| Compound | Space group | Case | Theory | Remark | Result | lab value |
|---|---|---|---|---|---|---|
| Sc3GeS2 | Immm | - | PBEsol | - | volume 18.1 Å^3/atom | - |
| Ta3Nb5P8 | Cm | C substituting for P (site 4 of 8), 1 in 16 | r2SCAN+SOC | - | density of states within about 0.4 eV of the Fermi energy 0.297 states/eV per atom | - |
| ordered TiIrSi₀.₇₅Ge₀.₂₅ | Pm | - | SevenNet-l3i5 (machine-learned potential) | - | ΔEf -0.95 eV per atom | - |
| chalcopyrite-type SnZnSb₂ | - | Re dopant on a Zn site (Re_Zn), 1 in 8 | HSE06 | - | calculated largest Eg near the Fermi energy 0.346 eV; calculated energy gap between occupied and unoccupied states 0.000 eV | undoped SnZnSb2 (chalcopyrite, I-42d): band gap = 0.4 eV |
| alpha-Sb₂Te₃ | - | - | HSE06+D3(BJ) | - | calculated largest Eg near the Fermi energy 0.357 eV; calculated energy gap between occupied and unoccupied states 0.357 eV | band gap = 0.3 eV (300 K) |
| ordered In₀.₂Al₀.₈As₀.₆Sb₀.₄ | C2 | - | PET-OMat-S (machine-learned potential) | - | minimum optical phonon frequency ω_min at the Γ point (imaginary modes negative) 68.85 1/cm | - |
| RhNb | Pmma | Ti dopant on a Nb site (Ti_Nb) (site 2 of 2), 1 in 12 | r2SCAN | doubtful: the cells may differ in a second way, such as a distortion that only some of them made, so their differences needn't come from the stated change | density of states within about 0.4 eV of the Fermi energy 0.676 states/eV per atom | - |
| SnAg₂Te₃ | Fdd2 | - | HSE06 | - | calculated min. direct gap 0.212 eV | - |
| L1₂-ordered AgPt₃ | - | (311) face, 7.1 Å film | HSE06 | doubtful: it includes the strain energy of another functional's geometry | surface energy 1.73 J/m² | - |
| Ti2TaSi6 | C222 | - | PET-OMat-S (machine-learned potential) | without LO-TO splitting | maximum zone-center phonon frequency (no LO-TO splitting) 387 1/cm | - |
| Rb2PdO2 | Immm | S substituting for O, 1 in 14 | HSE06 | - | a-axis lattice constant 3.209 Å; b 6.345 Å; c 9.173 Å; mean dopant-site bond length (CN = 2) 2.275 Å; per-atom volume change ΔV/V0 3.778 % | - |
| L12 GaFe₃ | - | Ru dopant on a Fe site (Ru_Fe), 1 in 24 | HSE12 | - | density of states within about 0.4 eV of the Fermi energy 0.330 states/eV per atom; spin polarization around the Fermi energy -30.45 %; net spin magnetic moment per cell 63.65 μB; largest local magnetic moment (spin contribution) 3.019 μB | - |
| Rh4InSn6 | I-42m | (001) surface, 4.8 Å film | MACE-MPA-0 (machine-learned potential) | - | surface energy 0.92 J/m² | - |
| Ti8AlGa5 | C2/m | - | vdW-DF2 | doubtful: it includes the strain energy of another functional's geometry | excess enthalpy over a mechanical mixture of P6/mmm Ti₄Al₃ and P6/mmm Ti₄Ga₃ -4.768 meV atom⁻¹ | - |
| Ni₄PtPdCo₈ | Pm | - | r2SCAN | - | mean interatomic distance between platinum and its 12 nearest neighbouring atoms 2.604 Å; mean interatomic distance between palladium and its 12 nearest neighbouring atoms 2.609 Å | - |
| Al₅InAs₆ | C2 | (100) face, 18.3 Å film | HSEsol | - | ionization potential 5.76 eV | - |
| Ti₃Hf₂Ge₄ | P2₁/c | (010) face, 10.3 Å film | r2SCAN+SOC | - | work function 3.42 eV | - |
| SnPd₄ | Fdd2 | neutral Pd on the Sn site (Pd_Sn), 30-atom cell, Pd-rich | PET-MAD-S 1.6 (machine-learned potential) | - | formation energy E_f 0.17 eV | - |
| Mo₅Ta₃ | I4mm | (100) face, 4.5 Å film | PBEsol | - | work function 4.56 eV | - |
| ordered Ba₀.₅Sr₀.₅Zn | R3m | neutral Zn vacancy defect (v_Zn) (site 1 of 2), 28-atom cell | SOGGA | - | density of states within about 0.4 eV of the Fermi energy 1.004 states/eV per atom | - |
| AlNi₅Se₂ | I4/mmm | ultrathin sheet, 1 layer | HSE06+D3(BJ) | - | work function 5.04 eV | - |
| IrMgSrGe₂ | I-4m2 | Pb dopant on a Ge site (Pb_Ge), 1 in 10 | vdW-DF2 | - | density of states within about 0.4 eV of the Fermi energy 0.559 states/eV per atom | - |
| PbSn₃Ru₂ | Fmm2 | - | OFR2 | - | ΔEf -0.02 eV per atom | - |
| ordered Sn₀.₅Ge₀.₅PtO₄ | Immm | - | SevenNet-0 (machine-learned potential) | - | ΔEf -1.03 eV per atom | - |
| AlMn | Pm-3m | Cr dopant on an Al site (Cr_Al), 1 in 16 | PBEsol | doubtful | density of states within about 0.4 eV of the Fermi energy 0.964 states/eV per atom; spin polarization around the Fermi energy -74.92 %; net spin magnetic moment per cell 26.84 μB; largest local magnetic moment (spin contribution) 1.790 μB | - |
| ZrMoSe4 | Cm | sheet, 2 layers | HSE06+D3(BJ) | doubtful | EA 5.57 eV | - |
| Fe3Si | Fm-3m | - | r2SCAN | doubtful | Hill shear modulus 53.38 GPa; Young's modulus (Voigt–Reuss–Hill average) 145.7 GPa; elastic constant C11 318.1 GPa; elastic constant C12 50.62 GPa; elastic constant C13 173.6 GPa; elastic constant C33 191.2 GPa | shear modulus = 88 GPa (experimental value quoted from Rausch and Kayser), Young's modulus = 203.07 GPa, C11 = 232 GPa (single crystal, 293 K, ultrasonic), C12 = 156 GPa (single crystal, 293 K, ultrasonic) |
| HfSSe | C2/m | sheet, 1 layer | HSE06+D3(BJ) | - | calculated min. direct gap 1.556 eV; harmonic average of the effective mass of holes over crystal directions 0.206 m0 | - |
| Al₃Cu₂Sc | P6/mmm | neutral Sc on the Cu site (Sc_Cu), 36-atom cell | LDA | - | density of states within about 0.4 eV of the Fermi energy 0.413 states/eV per atom | - |
| NiPdGe₂ | P2₁/m | - | r2SCAN | - | density of states within about 0.4 eV of the Fermi energy 0.317 states/eV per atom | - |
| GaRbP | C2/m | (010) face, 4.0 Å film | PBEsol | - | ionization potential 2.18 eV | - |
| Cu3Au-type Cu₃Pt | - | Mo dopant on a Cu site (Mo_Cu), 1 in 24 | r2SCAN+rVV10 | doubtful: it includes the strain energy of another functional's geometry | substitution energy E_sub 0.72 eV | - |